Simulation summary

We ran TASK on triclinic C10H10AgN2S8 (space group P-1) and found that its calculated energy gap is 0.00 eV.

When rhombohedral zirconium(IV) sulfide (ZrS2) (space group R-3m) is calculated with r²SCAN+D3(BJ), the second-order elastic constant C33 is 34.98 GPa, the second-order elastic constant C44 is 4.39 GPa and the ν (Hill average) is 0.274.

When unstrained WB (I41/amd) is measured, the volume is 10.27 Å³/atom (diffraction). We ran r2SCAN meta-GGA on beta-tungsten monoboride (+2.4% (001) biaxial strain) and found that its cell volume per atom is 10.6 Å³/atom.

We ran AM05 on cubic Ba2MgS6U (space group Fm-3m) and found that its hole effective mass (harmonic mean over directions) is 0.636 m0.

In the lab, YZn (Pm-3m) shows a volume of 22.56 Å³/atom (diffraction). We ran CHGNet 0.3.0 (machine-learned potential) on CsCl-type YZn and found that its cell volume per atom is 23.1 Å³/atom.

We ran HSE06 hybrid DFT on cubic AuW3 (space group Pm-3n) ([111] axis strained uniaxially by +1.6%) and found that its cell volume per atom is 15.9 Å³/atom.

We ran HISS on orthorhombic InMg3Pb2Pd2Ru (space group Amm2) (at the lattice parameters of Mg3RuPd2InGe2) (remark: doubtful) and found that its mean density of states in a window of roughly ±0.2 eV centred on E_F is 0.304 states/eV per atom.

We ran MEAM (force field) on MnNi2 (space group P21/m) (+1.5% uniaxial strain along [100]) and found that its E_strain is 1.503 meV atom⁻¹ and its σ_uniaxial (tensile > 0) is 2.731 GPa.

We ran SevenNet-0 (machine-learned potential) on monoclinic Co4FeNi2Pd (space group Pm) and found that its cell volume per atom is 11.5 Å³/atom.

When trigonal IrO6RbSb (space group P312) (+5.4% [11-20]/[0001] shear strain) is calculated with HSE06 hybrid DFT, the net magnetic moment μ is 0.33 μB/atom.

When monoclinic GaNaP (space group C2/m) is calculated with PET-OMat-S (machine-learned potential), the softest optical mode frequency at q = 0 (negative if unstable) is 97.26 1/cm.

When orthorhombic CaSn4Tl (space group Immm) is calculated with GGA-PBEsol, the E_f is -0.28 eV per atom.

When rhombohedral AgIrO6Pd2 (space group R3) is calculated with SevenNet-0 (machine-learned potential), the second-order elastic constant C44 is 18.75 GPa, the ν (Hill average) is 0.415, the aggregate compressional wave velocity V_P is 4.355 km s⁻¹, the polycrystalline transverse sound velocity is 1.657 km s⁻¹ and the Debye temperature from elastic constants is 243.9 K.

When tetragonal CGeSi (space group I-4m2) (+3% (001) biaxial strain) is calculated with DFT-LDA, the calculated energy gap is 0.00 eV.

When triclinic C6H2B2Cl2Se4 (space group P-1) (-2% (001) biaxial strain) is calculated with r²SCAN+D3(BJ), the longest Se bond length in the first coordination shell is 1.927 angstrom.

We ran GGA-PBEsol on Ti2N2Se (space group P63/mmc) (on the lattice of Hf2N2Se) and found that its incompressibility is 64 GPa.

We ran r2SCAN meta-GGA on cubic GaRu3 (space group Fm-3m) (at the lattice parameters of Co3Ga) and found that its average nearest-neighbor distance is 2.457 angstrom and its mean bond length between the Ru site and its 8 nearest neighbours is 2.457 angstrom.

We ran HSE06+D3(BJ) on triclinic O11Sc2Si4 (space group P-1) (ε = +1.6% along [100], all other strain components zero) and found that its calculated lowest direct bandgap is 6.024 eV.

We ran vdW-DF2 on tetragonal sulfur(IV) oxide (SO2) (space group P4_2/mnm) and found that its mean density of states in a window of roughly ±0.2 eV centred on E_F is 0.125 states/eV per atom and its relative total energy (Aea2 phase taken as zero) is 953.5 meV atom⁻¹.

We ran HSE06 hybrid DFT on BaNiC2O6 (space group R-3m) (remark: not the ground state) and found that its highest spin moment of any atom is 1.790 Bohr magnetons.

We ran r2SCAN meta-GGA on Cd3LaZr2 (space group P4/mmm) (on the lattice of Mg3LaZr2) and found that its average nearest-neighbor distance is 3.163 angstrom and its mean bond length between the Cd site and its 12 nearest neighbours is 3.264 angstrom.

We ran GGA-PBEsol on tetragonal C4Cr4Sc (space group I4/m) (external pressure of 6 GPa) and found that its cell volume per atom is 9.7 Å³/atom.

We ran PBEsol+SOC on CoTi3Cu4 (space group P4mm) and found that its mean density of states in a window of roughly ±0.2 eV centred on E_F is 1.058 states/eV per atom.

When tetragonal Ta4V (space group I4/m) is calculated with PET-OMat-S (machine-learned potential), the softest optical mode frequency at q = 0 (negative if unstable) is 93.08 1/cm.